First-principles data

| crystal | symmetry | system | experimental value | method | remark | result |
|---|---|---|---|---|---|---|
| Ca2ZnSi | P21/m | - | - | DFT (r2SCAN) | - | net spin moment 0.0 μ_B/atom |
| Nd<sub>3</sub>NTe<sub>3</sub> | Pnma, No. 62 | - | - | hybrid DFT (HSE06) | - | V/N 30 Å³/atom |
| MnCu | P4/mmm | - | - | DFT (r2SCAN) | - | ρ 7.38 g/cm3; energy relative to the most stable decomposition products 64 meV per atom; crystal binding energy relative to isolated atoms 3.59 eV/atom; DOS at E<sub>F</sub> 0.40 per eV per atom |
| Tb<sub>4</sub>Zn<sub>3</sub>Al | Im-3m, No. 229 | - | - | DFT (r2SCAN) | 4f moments left out | net spin moment 0.0 μ_B/atom |
| Sr<sub>4</sub>MnTi<sub>3</sub>O<sub>12</sub> | R-3m, No. 166 | - | - | r²SCAN+U | - | ρ 5.26 g/cm3; energy relative to the most stable decomposition products 0 meV per atom |
| Y<sub>2</sub>ScN<sub>3</sub> | P-3m1, No. 164 | - | - | Slack's formula on r²SCAN's elastic constants | - | phonon thermal conductivity at room temperature (Slack model) 67.3 W/mK |
| CuMnHfS4 | Imma | (001) surface | - | DFT (r2SCAN) | - | E<sub>vac</sub> − E<sub>F</sub> 5.6 eV |
| FeAl<sub>3</sub>(112) surface | P4<sub>2</sub>/mnm, No. 136 | nonmagnetic calculation | - | DFT (r2SCAN) | may be polar | surface energy per unit area 2.0 J m⁻² |
| Ac<sub>2</sub>O<sub>3</sub> | P-3m1, No. 164 | - | - | hybrid DFT (HSE06) | - | calculated min. direct gap 5.21 eV; calculated band gap including spin-orbit coupling 4.80 eV |
| Sc<sub>3</sub>HfSi<sub>8</sub>(013) surface | Pmm2, No. 25 | - | - | DFT (r2SCAN) | - | surface energy per unit area 1.4 J m⁻² |
| Sc<sub>5</sub>GaS<sub>4</sub>(001) surface | I4/m, No. 87 | - | - | DFT (r2SCAN) | - | surface energy per unit area 0.7 J m⁻² |
| Cd(H<sub>2</sub>PO<sub>2</sub>)<sub>2</sub> | C2/c, No. 15 | - | - | r²SCAN+D4 | - | formation energy from the elements -1.2 eV/atom |
| ZrPd<sub>2</sub> | Immm, No. 71 | - | - | r²SCAN+rVV10, for the best-conducting or the mean polarisation | above a zero of ε1 at 1.71 eV that is too damped to count | E<sub>pl</sub> of the lowest plasmon mode (best-conducting or average polarization) 10.85 eV |
| AgZnInSe<sub>3</sub> | Cm, No. 8 | - | - | G₀W₀@r²SCAN, with spin-orbit coupling where it matters, at 300 K | - | valence-band density of states mass from G₀W₀ 1.75 mₑ |
| Ta<sub>5</sub>N<sub>6</sub> | P6<sub>3</sub>/mcm, No. 193 | - | - | DFT (r2SCAN) | - | ρ 13.53 g/cm3; energy relative to the most stable decomposition products 18 meV per atom; crystal binding energy relative to isolated atoms 7.54 eV/atom; DOS at E<sub>F</sub> 0.35 per eV per atom |
| Rh<sub>6</sub>Sn<sub>4</sub>B | P6<sub>3</sub>/mmc, No. 194 | - | - | r²SCAN, from the optical spectrum | - | intraband plasma frequency 2.55 eV |
| monoclinic LaTaO<sub>4</sub> | - | - | volume 13.63 Å³/atom (diffraction) | r²SCANh | - | V/N 14 Å³/atom |
| SrSnSiO<sub>5</sub> | C2/c, No. 15 | - | - | DFT (r2SCAN) | - | V/N 13 Å³/atom |
| HfZrN<sub>2</sub> | R-3m, No. 166 | - | - | the Boltzmann equation for a metal (on r²SCAN's electron-phonon coupling, with PBEsol's spin-orbit correction) | - | electron mean free path λ at room temperature (r2SCAN, with any SOC correction) 4.3 nm; ρ<sub>ph</sub>(300 K) 19.34 μΩ-cm; line resistivity at 8 nm linewidth and 300 K (square cross-section, r2SCAN with any spin-orbit coupling correction) 27.3 μΩ-cm; electron Drude lifetime τ<sub>D</sub> at room temperature from r2SCAN, with spin–orbit correction if any 4.2 fs; maximum-to-minimum directional resistivity ratio from r2SCAN with any spin-orbit coupling correction 1.23; ρ<sub>ph</sub>(300 K) along the best-conducting direction (r2SCAN, SOC-corrected where applicable) 18.14 μΩ-cm |
| V<sub>5</sub>Ge<sub>3</sub> | P6<sub>3</sub>/mcm, No. 193 | - | - | r²SCAN, with independent particles | - | 365 nm k value of the film 2.41; film refractive index at 365 nm 2.77 |
| CdGa4As4S | Cm | temperature: 300 | - | DFT (r2SCAN) | - | maximum directional lattice thermal conductivity at room temperature from the Boltzmann transport equation with r2SCAN 14.61 W/mK; lattice contribution to the thermal conductivity at room temperature (directional average, single isotope per element, r2SCAN + BTE) 11.87 W/mK; fractional four-phonon contribution to the inverse lifetime of heat-carrying phonons at room temperature from Boltzmann transport theory at the r2SCAN level 11.9 %; phonon mean-free-path at a normalised accumulated thermal conductivity of 0.5 at room temperature (Peierls–Boltzmann equation, r²SCAN) 211.1 nm; lattice thermal conductivity κ<sub>a</sub> at room temperature from r2SCAN BTE calculations 10.39 W/mK; κ<sub>L</sub> along b at room temperature (r2SCAN, phonon BTE) 14.61 W/mK |
| double perovskite strontium copper tellurate | - | - | - | DFT (r2SCAN) | - | ρ 6.13 g/cm3; energy relative to the most stable decomposition products -3 meV per atom; crystal binding energy relative to isolated atoms 4.70 eV/atom |
| Ca3Si2P4 | P21/c | - | - | perturbation theory (r²SCAN) | - | AMSET input high-frequency relative permittivity 8.6 |
| GaTiOF<sub>5</sub> | P1, No. 1 | - | - | DFT (r2SCAN) | - | formation energy from the elements -3.2 eV/atom |